Simulation summary

| Crystal | Space group | System | Functional | Remark | Result | lab value |
|---|---|---|---|---|---|---|
| ZnBr2 | I41/acd | - | DFT (PBEsol) | - | calculated least direct gap 3.35 eV | - |
| B20 MnSi | P213 | - | B3LYP | - | formation energy 0.12 eV/atom | formation enthalpy = -14.48 kcal/mol (298 K) |
| Cs2SnI6 | Fm-3m | - | revPBE | - | formation energy -0.92 eV/atom | - |
| NaGe3P3 | Pmc21 | - | HSE06 hybrid DFT | - | volume 22.9 Å³/atom | volume = 22.51 Å³/atom (93 K, diffraction) |
| half-Heusler TiNiSn | F-43m | - | r2SCAN+rVV10 | - | cohesive energy 5.03 eV per atom | - |
| beta-MnB | - | - | BLYP | - | net magnetic moment 0.95 μB/atom | saturation moment per atom = 0.96 μB (0 K) |
| gray As | - | - | rVV10, Reuss's bound, as under hydrostatic pressure | - | bulk modulus 32 GPa | bulk modulus = 63.1 GPa (298 K) |
| FeI2 | P-3m1 | - | r2SCAN+U+rVV10 | in its own antiferromagnetic order | net magnetic moment 0.00 μB/atom | - |
| scheelite LiYF4 | - | - | BEEF-vdW | - | formation energy -3.90 eV/atom | - |
| Zn2SiO4 | R-3 | - | HSE06 hybrid DFT | - | calculated least direct gap 4.76 eV | band gap = 5.4 eV (willemite) |
| Cu2O(SO4) | C2/m | - | rVV10 | - | volume 12.3 Å³/atom | volume = 11.94 Å³/atom (diffraction) |
| rutile SnO2 | - | - | optB86b-vdW | - | calculated least direct gap 0.86 eV | band gap = 3.7 eV (rutile) |
| Tl2Te3 | Cc | - | PBE0 | - | formation energy -0.21 eV/atom | Tl2Te3 (C2/c): formation enthalpy = -90.2 kJ/mol (at 298 K, by electromotive force measurements) |
| C15 HfCo2 | Fd-3m | - | r2SCAN+rVV10 | - | cohesive energy 5.84 eV per atom | - |
| perovskite NaMnF3 | - | - | DFT (PBE) | - | formation energy -2.50 eV/atom | - |
| Ca3Cr2Si3O12 | Ia-3d | - | HSE06 hybrid DFT | in its own antiferromagnetic order | net magnetic moment 0.00 μB/atom | - |
| Al2Mo3O12 | P21/c | - | r2SCAN+rVV10 | - | calculated least direct gap 4.26 eV | - |
| OsSe2 | Pa-3 | - | HSE06+D3 | - | formation energy -0.44 eV/atom | formation enthalpy = -136 kJ/mol (powder, 298 K, torsion effusion decomposition pressures) |
| antifluorite Na2S | Fm-3m | - | PBE0 | - | calculated band gap 4.19 eV | - |
| NiSO4·H2O | C2/c | - | BLYP | - | volume 10.3 Å³/atom | volume = 9.53 Å³/atom (diffraction) |
| Heusler Ni2HfAl | Fm-3m | - | B3LYP | - | net magnetic moment 0.00 μB/atom | - |
| orthorhombic Al2W3O12 | - | - | r2SCAN+D3 | D3 may have made this false | lattice constant a 12.507 Å; lattice constant b 9.046 Å; lattice constant c 9.119 Å | - |
| Pb5(PO4)3Cl | P63/m | - | PBE0 | - | calculated band gap 5.35 eV | - |
| bismuthinite (Bi2S3) | Pnma | - | revTPSS | - | calculated least direct gap 1.43 eV | Bi2S3 (Pnma): smallest direct gap = 1.7 eV (electrodeposited film) |
| fluorite-type LaH2 | - | - | RPBE | - | lattice constant a 5.706 Å | a = 5.667 Å (diffraction) |
| diopside (CaMgSi2O6) | C2/c | - | optB86b-vdW | - | isotropic shear modulus 70.1 GPa; isotropic Young's modulus 174 GPa; isotropic Poisson's ratio 0.241; elastic constant C11 210 GPa; elastic constant C12 74.6 GPa; elastic constant C13 58.6 GPa | shear modulus = 72.7 GPa (Brillouin scattering), Young's modulus = 170 GPa (diopside, sintered bioceramic), Poisson's ratio = 0.252 (diopside, single crystal, 298 K, Hill average from single-crystal elastic constants, Brillouin scattering) |
| YMnO3 | P63cm | - | r2SCAN meta-GGA | - | lattice constant a 6.117 Å; lattice constant c 11.453 Å | a = 6.139, c = 11.426 Å (single crystal, powder X-ray diffraction of ground crystal) |
| α-Bi2O2(SeO3) | Aem2 | - | r2SCANh | - | formation energy -1.17 eV/atom | formation enthalpy = -902.5 kJ/mol (298.15 K, determinations scatter widely, none recommended, solution calorimetry) |
| empressite (AgTe) | - | - | r2SCAN0 | - | formation energy -0.16 eV/atom | - |
| Sr2Si5N8 | Pmn21 | geometry: r2SCAN | CAM-B3LYP | - | calculated least direct gap 7.54 eV | optical gap = 4.4 eV (approximate, reflection spectrum) |
| CsYCdSe3 | Cmcm | - | r2SCAN meta-GGA | - | formation energy -1.61 eV/atom | - |
| CdCl2-type NiCl2 | - | - | r2SCAN-L | - | volume 20.9 Å³/atom | volume = 20.31 Å³/atom (diffraction) |